Computed values

compound, symmetry, case, method, remark, result, observed
GeGa2Te4, I-4m2, -, GGA-PBE, without LO-TO splitting, highest zone-center phonon 170 cm-1, -
Sn2CuAu, P-6m2, ε_biax = +0.8% in the (0001) plane, GGA-PBE, -, "density of states within about 0.2 eV of the Fermi level 0.361 states/eV per atom; energy relative to the unstrained cell 0.967 meV/atom; mean in-plane stress, positive in tension 1.006 GPa", -
Sc2PI3, P4/mmm, -, MACE-MPA-0 (machine-learned potential), -, formation energy -0.9 eV/atom, -
TaZrGe2, Pmm2, -2.4% axial strain in the [010] direction, PET-OMAD-S (machine-learned potential), doubtful: it relaxed to a cell whose proportions differ from the given one's by over 8%, volume 18 Å³/atom, -
InLiTl2Cl6, P4/mmm, -, GGA-PBEsol, -, density 4.815 g/cm³; mean distance to the nearest neighbour 2.625 Å; lattice constant a 5.035 Å; lattice constant c 10.11 Å; mean distance from the Tl site to its 4 nearest neighbours 3.188 Å, -
Fe2Zr2AsI, R3m, at 5 gigapascals, GGA-PBEsol, -, calculated smallest direct gap 0.788 eV, -
MnP-type PdSi, -, ε_biax = +0.8% in the (010) plane, GGA-PBEsol, -, volume 15 Å³/atom, unstrained PdSi (Pnma): volume 14.51 Å³/atom (diffraction)
SnNi, Pnma, "uniaxially strained by -2.25% along [001], zero transverse strain", BLYP, -, density of states within about 0.2 eV of the Fermi level 0.280 states/eV per atom, -
Cu2Co, I4/mmm, ε_biax = +1% in the (110) plane, vdW-DF-cx, -, "density of states within about 0.2 eV of the Fermi level 0.834 states/eV per atom; mean Fermi velocity 3.507 10⁵ m/s; spin polarisation near the Fermi level -61.49 %; largest spin moment on one atom 1.537 μB; energy relative to the unstrained cell 0.906 meV/atom; mean in-plane stress, positive in tension 1.398 GPa", -
CdF2, -, "sheet, uniaxially strained by +3.2% along a shortest lattice vector, transverse dimensions unchanged", GGA-PBEsol, doubtful, hole mass (harmonic mean over directions) 2.828 m_e, -
Al4As3Sb, R3m, -, GGA-PBE, -, lattice constant a 4.141 Å; lattice constant c 40.64 Å; density 3.751 g/cm³; mean distance to the nearest neighbour 2.505 Å; shortest distance from Sb to its first shell of neighbours 2.609 Å; longest distance from Sb to its first shell of neighbours 2.682 Å, -
Hg7S6Se, R3m, -, GGA-PBE, -, formation energy -0.1 eV/atom, -